When Zr2InRbO6 in #121 (at 2 GPa) is calculated with LDA, the volume per atom is 12.7 A^3/atom. We ran PBEsol on Nb5TaN6 in #25 (-1% biaxial strain in the (100) plane) and found that its volume per atom is 10.5 A^3/atom. When PbMgCl2Br2 in #8 is calculated with PET-OMat-S+D3(BJ) (machine-learned potential), the volume per atom is 28.5 A^3/atom. When Pb3Si2C3 in #156 is calculated with PBE, the volume per atom is 19.2 A^3/atom. When Ti3HfO8 in #166 is calculated with PBEsol, the volume per atom is 9.5 A^3/atom. We ran PET-MAD-S 1.6 (machine-learned potential) on hexagonal close-packed elemental tin and found that its volume per atom is 27.1 A^3/atom. Experimentally, Sn (I41/amd) has a volume of 27.06 Å³/atom (298 K, diffraction). We ran PBE on LaCsS2 in #166 (+3% biaxial strain in the (0001) plane) and found that its volume per atom is 34.4 A^3/atom. We ran r2SCAN on Hf3Ti2O10 in I4/mmm and found that its volume per atom is 10.1 A^3/atom. We ran LDA on columbite titanium(IV) oxide and found that its volume per atom is 9.9 A^3/atom. Experiment gives TiO2 (P42/mnm) a volume of 10.41 Å³/atom (diffraction). We ran PET-OMat-S (machine-learned potential) on WTa3O8 in #71 (at 20 GPa) and found that its volume per atom is 11.3 A^3/atom. We ran SevenNet-0 (machine-learned potential) on CaMn2As2 in P-3m1 (+1% biaxial strain in the (0001) plane) and found that its volume per atom is 19.6 A^3/atom. We ran PBEsol on SnHfSr2O6 in #123 (at 2 GPa) and found that its volume per atom is 13.5 A^3/atom. We ran CHGNet 0.3.0 (machine-learned potential) on δ-ZrH2 in Fm-3m and found that its volume per atom is 9.3 A^3/atom. Measurements on ZrH2 (I4/mmm) find a volume of 9.25 Å³/atom (diffraction). When Ta3Hf2C5 in #12 (-2% uniaxial strain along [010]) is calculated with PBE, the volume per atom is 11.5 A^3/atom. When Mo2NbTiN4 in #8 (at 4.5 GPa) is calculated with MACE-MPA-0 (machine-learned potential), the volume per atom is 10.3 A^3/atom. We ran rigid-ion Morse (force field) on Zr2SrBaO6 in #160 (remark: doubtful) and found that its volume per atom is 14.6 A^3/atom. We ran PET-OMat-S (machine-learned potential) on MgIn2Si2 in P4mm and found that its volume per atom is 25.9 A^3/atom. When AlSn in C2/m is calculated with PBE, the volume per atom is 23.3 A^3/atom. We ran PBE on α-MoSi2 in I4/mmm and found that its volume per atom is 13.6 A^3/atom. Experiment gives MoSi2 (I4/mmm) a volume of 13.42 Å³/atom (diffraction). We ran PBEsol on Mg2GeSiN4 in Pc (-1.6% uniaxial strain along [100]) and found that its volume per atom is 11.1 A^3/atom. We ran LDA on AgTi2 in #194 (remark: doubtful) and found that its volume per atom is 16.1 A^3/atom. When Al in P6/mmm is calculated with EAM (force field), the volume per atom is 17.4 A^3/atom. In experiments on Al (Fm-3m), the volume is 16.60 Å³/atom (diffraction). We ran PBE on Cr2PrSb in #141 and found that its volume per atom is 22.7 A^3/atom. When β-trigermanium tetranitride in #176 (started as P63) is calculated with PBE, the volume per atom is 12.7 A^3/atom. We ran r2SCAN on NiCo3Si8 in #12 and found that its volume per atom is 12.6 A^3/atom. We ran r2SCAN on tetragonal LaOF in P4/nmm and found that its volume per atom is 15.9 A^3/atom. As measured, it has a volume of 16.32 Å³/atom (diffraction). We ran PET-MAD-S 1.6 (machine-learned potential) on Ni2CoCu3P3 in #38 (-0.5% biaxial strain in the (010) plane) and found that its volume per atom is 11.4 A^3/atom. When La2Au2GePb in #156 is calculated with PBE, the volume per atom is 25.8 A^3/atom. When PdCoFe2 in #123 is calculated with SevenNet-l3i5 (machine-learned potential) (remark: doubtful: it relaxed to a cell whose proportions differ from the given one's by over 8%), the volume per atom is 12.7 A^3/atom. We ran r2SCAN on Zr in Fm-3m and found that its volume per atom is 23.2 A^3/atom. When Zr (Im-3m) is measured, the volume is 23.72 Å³/atom (diffraction). When FeAsS (iron arsenide sulfide) in #14 (+2% biaxial strain in the (100) plane) is calculated with PBEsol, the volume per atom is 14.4 A^3/atom. Experimentally, unstrained FeAsS (P21/c) has a volume of 14.62 Å³/atom (diffraction). We ran PBEsol on Cu2SeSO8 in #38 (-3% biaxial strain in the (001) plane) and found that its volume per atom is 11.1 A^3/atom.